First-principles data

triclinic InGaAl3P5 in P1, #1 by HSE => computed widest gap near the Fermi level 2.060 eV, computed gap between filled and empty levels 2.060 eV
tetragonal SrCu2B2O6 in I4/mcm, #140, point defect Sc_Sr, 1 of 4 replaced by HSE12s (remark: not the ground state; doubtful) => computed widest gap near the Fermi level 1.572 eV, computed gap between filled and empty levels 0.969 eV, net spin moment of the cell 3 μB, largest spin moment on one atom 0.792 μB
orthorhombic AuAlS2 in Ibam, #72 by HSE06+D3(BJ) => computed widest gap near the Fermi level 2.076 eV, computed gap between filled and empty levels 2.076 eV
trigonal Cs2LiAlCl6 in P-3m1, #164, point defect Sn_Al, doped with 25% tin by r²SCAN => computed widest gap near the Fermi level 3.125 eV, computed gap between filled and empty levels 0.495 eV
orthorhombic AgCNS in Pnnm, #58, point defect Se_N, doped with 25% selenium by GGA-PBEsol (remark: doubtful) => computed widest gap near the Fermi level 0.609 eV [experiment: AgCNS (C2/c): band gap = 3.4 eV (powder, nanostructure, diffuse reflectance)]
rhombohedral Zn2In2S5 in R3m, #160, point defect Se_S (next to 1 Zn), 1 of 20 replaced by HSE06+D3(BJ) => computed widest gap near the Fermi level 0.932 eV, computed gap between filled and empty levels 0.932 eV [experiment: undoped Zn2In2S5 (IIIa, R3m): band gap = 2.65 eV (77 K, direct, E perpendicular to c, reflection)]
triclinic Ba2LaRuO6 in P-1, #2, neutral point defect La_Ba, 30-atom supercell by MVS (remark: not the ground state) => computed widest gap near the Fermi level 1.094 eV, computed gap between filled and empty levels 0.000 eV
tetragonal SrMoO4, point defect Sb_Mo, 1 of 4 replaced by SCAN+rVV10 => computed widest gap near the Fermi level 3.882 eV, computed gap between filled and empty levels 0.000 eV
Mg2Zn6S7Se in P3m1, B substituting for Zn (site 3 of 6), 1 in 18 by GGA-PBEsol => computed widest gap near the Fermi level 2.076 eV, computed gap between filled and empty levels 0.000 eV
RbLiAg2Br4 in I222 by BLYP => computed widest gap near the Fermi level 1.748 eV, computed gap between filled and empty levels 1.748 eV
pseudobrookite MgTi2O5, point defect Ir_Ti, 1 of 12 replaced by HSE => computed widest gap near the Fermi level 2.087 eV, computed gap between filled and empty levels 2.087 eV, net spin moment of the cell 1 μB, largest spin moment on one atom 0.547 μB [experiment: undoped MgTi2O5 (Cmcm): band gap = 3.6 eV (298 K)]
monoclinic H2MnP2O7 in C2/c, #15, point defect Au_Mn, 1 of 4 replaced by TASK (remark: doubtful: the moment doesn't fit the electron count, so bands are partly filled on this k-mesh) => computed widest gap near the Fermi level 4.196 eV, computed gap between filled and empty levels 0.000 eV
monoclinic Y2ZnMnO6 in C2/m, #12 by r2SCAN+rVV10 => computed widest gap near the Fermi level 2.512 eV, computed gap between filled and empty levels 2.512 eV
trigonal B6P2AsSb3 in P3m1, #156, neutral point defect B_Sb (site 2 of 3), 48-atom supercell by TASK => computed widest gap near the Fermi level 0.389 eV, computed gap between filled and empty levels 0.000 eV
rhombohedral Ca4NiO6 in R-3c, #167, point defect Sc_Ca (8-fold site), doped with 12.5% scandium by r2SCAN+rVV10 => computed widest gap near the Fermi level 1.329 eV, computed gap between filled and empty levels 0.581 eV
rock-salt InN in Fm-3m, Fe substituting for In, 1 in 16 by HSE => computed widest gap near the Fermi level 1.025 eV, computed gap between filled and empty levels 1.025 eV, net spin moment of the cell 5 μB, largest spin moment on one atom 4.072 μB [experiment: undoped InN (P63mc): band gap = 0.67 eV]
stannite-type CuZn2InS4 by HSE => computed widest gap near the Fermi level 2.060 eV, computed gap between filled and empty levels 2.060 eV
trigonal In3Ga5Se6S2 in P3m1, #156, neutral point defect S_Se (site 1 of 6), 48-atom supercell by optB88-vdW => computed widest gap near the Fermi level 0.417 eV, computed gap between filled and empty levels 0.417 eV
monoclinic Mg2Pb3S4Se in C2/m, #12, neutral point defect V_Mg, 30-atom supercell by DFT-LDA => computed widest gap near the Fermi level 0.751 eV, computed gap between filled and empty levels 0.000 eV
YAlO3 in Pnma by DFT-LDA => computed widest gap near the Fermi level 5.592 eV, computed gap between filled and empty levels 5.592 eV
tetragonal Na2CdSiSe4 in I-42m, #121, neutral point defect Se_i, 32-atom supercell by HSE => computed widest gap near the Fermi level 2.519 eV, computed gap between filled and empty levels 2.519 eV
monoclinic In5GaP6 in C2, #5 by HSE => computed widest gap near the Fermi level 1.510 eV, computed gap between filled and empty levels 1.510 eV
TiSe2, point defect As_Se in a sheet, 1 of 24 replaced by GFN1-xTB (tight binding) => computed widest gap near the Fermi level 0.204 eV, computed gap between filled and empty levels 0.000 eV
orthorhombic Zn4SSe3 in Amm2, #38, point defect Al_Zn (next to 4 Se), 1 of 16 replaced by r²SCAN => computed widest gap near the Fermi level 1.957 eV, computed gap between filled and empty levels 0.000 eV